{"compound": "NbOI2", "space_group": "C2, No. 5", "method": "HSE06", "calculated band gap [eV]": 1.69, "experiment": "NbOI2 (C2): optical gap = 1.74 eV (nanostructure, 100 nm, optical absorption)"}
{"compound": "B19 Mg0.5Cd0.5", "method": "r2SCAN", "bulk elastic modulus [GPa]": 51}